According to DFT (LDA), Al3InC3 (P-6m2) (uniaxially strained by +1% along [0001]) has a volume per atom of 13.3 Å³/atom. According to DFT (LDA), Sc2Ge2Te5 (P-3m1) (-2.4% biaxial strain parallel to (0001)) has a volume per atom of 26.3 Å³/atom. According to PET-MAD-S 1.6 (machine-learned potential), TaSb2VO10 (Amm2) has a volume per atom of 15.8 Å³/atom. According to DFT-PBEsol, VO2 (I41/amd) has a volume per atom of 10.6 Å³/atom. In the lab, VO2 (P21/c) shows a volume of 9.84 Å³/atom (diffraction). At the DFT-PBE level, Rb4Si2GeCS2 (Cm) (uniaxially strained by +0.8% along [100]) shows a volume per atom of 29.2 Å³/atom. At the DFT-PBEsol level, Hf4CN3 (Pm-3m) (-1% biaxial strain in the (001) plane) shows a volume per atom of 11.5 Å³/atom. According to MACE-MPA-0+D3(BJ) (machine-learned potential), Ga2TeSe (P3m1) (+1.6% biaxial strain parallel to (0001)) has a volume per atom of 27.4 Å³/atom. According to DFT-PBEsol, Ga3AlO6 (R3) has a volume per atom of 9.4 Å³/atom.